Computed values

DyIrAl$_{2}$ (Cmcm) was studied in GGA-PBEsol (remark: not the ground state), where its average volume per atom equals 18.5 Å^3/atom.

InAl$_{3}$P$_{2}$As$_{2}$ (R3m) was studied in GAM, where its average volume per atom equals 23.6 Å^3/atom.

Hf$_{3}$InO (Cmcm) (-1.5% (001) biaxial strain) was studied in MACE-MPA-0 (machine-learned potential), where its average volume per atom equals 17.3 Å^3/atom.

Pb3STe2 (P-3m1) was studied in r²SCAN, where its average volume per atom equals 31.9 Å^3/atom.

ZrTiCo$_{2}$ (Fm-3m) (-1.6% (111) biaxial strain) was studied in PET-OMat-S (machine-learned potential), where its average volume per atom equals 14.6 Å^3/atom.

Within r²SCAN, Mg2Hg2S3Te (R3m) is found to have an average volume per atom of 26.9 Å^3/atom.

AgZnIn2 (R-3m) was studied in PET-OMAD-S (machine-learned potential), where its average volume per atom equals 20.0 Å^3/atom.

anatase titania (I4$_{1}$/amd) (-2% (001) biaxial strain) was studied in r²SCAN, where its average volume per atom equals 11.4 Å^3/atom. When unstrained TiO2 (I41/amd) is measured, the volume is 11.17 Å³/atom (diffraction).

Within PET-OMat-S (machine-learned potential), SrPdSb$_{2}$O$_{6}$ (R3) is found to have an average volume per atom of 15.7 Å^3/atom.

ScHf$_{3}$C$_{2}$Te$_{2}$ (P3m1) was studied in mBEEF, where its average volume per atom equals 17.2 Å^3/atom.

Within r²SCAN, strontium orthovanadate (R-3m) (uniaxially strained by +1.5% along [1-100]) is found to have an average volume per atom of 14.2 Å^3/atom. As measured, unstrained Sr3V2O8 (R-3m) has a volume of 14.10 Å³/atom (diffraction).

Ba$_{2}$ScAuS$_{6}$ (Fm-3m) was studied in GGA-PBEsol, where its average volume per atom equals 23.1 Å^3/atom.

Within rigid-ion Morse (force field), Sr2SiO4 (I4/mmm) is found to have an average volume per atom of 12.5 Å^3/atom.

MgSnSe2 (P4/mmm) was studied in BEEF-vdW, where its average volume per atom equals 25.4 Å^3/atom.

C6H18SSi2 (C2/c) (at 8 GPa) was studied in r2SCAN+D3(BJ), where its average volume per atom equals 7.1 Å^3/atom. In experiments on C6H18SSi2 (C2/c) at ambient pressure, the volume is 10.43 Å³/atom (100 K, diffraction).

C14H8O2 (P21/c) (at 1 GPa) was studied in HSE06+D3, where its average volume per atom equals 9.1 Å^3/atom. Experiment gives C14H8O2 (P21/c) at ambient pressure a volume of 9.86 Å³/atom (230 K, diffraction).

LiLuO2 (I41/amd) (-0.75% biaxial strain in the (110) plane) was studied in GGA-PBEsol, where its average volume per atom equals 11.6 Å^3/atom.

Within PET-OMat-S (machine-learned potential), AgCd$_{5}$ (I4/mcm) is found to have an average volume per atom of 23.2 Å^3/atom.

MnPdNiGa (I-4m2) was studied in PET-OMat-S (machine-learned potential), where its average volume per atom equals 13.5 Å^3/atom.

Within r2SCAN+SOC, Lu$_{3}$RuGa$_{2}$Zn$_{3}$ (P-62m) is found to have an average volume per atom of 18.5 Å^3/atom.

Within GGA-PBEsol, CsKCdPb (Ama2) is found to have an average volume per atom of 41.8 Å^3/atom.

Within r²SCAN, Pt$_{3}$In (I4/mmm) (uniaxially strained by +2.4% along [110]) is found to have an average volume per atom of 16.4 Å^3/atom. In the lab, unstrained Pt3In (Pm-3m) shows a volume of 15.86 Å³/atom (diffraction).

Within optB88-vdW, L12 TaIr3 (Pm-3m) is found to have an average volume per atom of 15.2 Å^3/atom. Experiment gives it a volume of 14.70 Å³/atom (diffraction).

Ti$_{4}$C$_{2}$AsSe (P-6m2) was studied in HSE, where its average volume per atom equals 13.1 Å^3/atom.

Within rVV10, C6H2B2Cl2S4 (P-1) (at 2 GPa) is found to have an average volume per atom of 15.1 Å^3/atom.

Within SOGGA, HfAuF$_{6}$ (Fm-3m) is found to have an average volume per atom of 18.8 Å^3/atom.

Within MACE-MPA-0 (machine-learned potential), Nb$_{2}$Co$_{2}$In (P4/mbm) is found to have an average volume per atom of 15.4 Å^3/atom.

Li8Ge (I4/mmm) was studied in DFT-LDA, where its average volume per atom equals 16.6 Å^3/atom.

Within r²SCAN, YMnCuP$_{2}$ (I-4m2) (remark: not the ground state; doubtful: it relaxed to a cell whose proportions differ from the given one's by over 8%) is found to have an average volume per atom of 16.2 Å^3/atom.

Ir$_{2}$TiGa (Fm-3m) was studied in PET-MAD-S 1.6 (machine-learned potential), where its average volume per atom equals 14.4 Å^3/atom.

Within GGA-PBEsol, BaBi$_{2}$In$_{2}$O$_{7}$ (R32) is found to have an average volume per atom of 20.8 Å^3/atom.

Ta2Ni3 (P4/nmm) was studied in SevenNet-l3i5 (machine-learned potential), where its average volume per atom equals 13.6 Å^3/atom.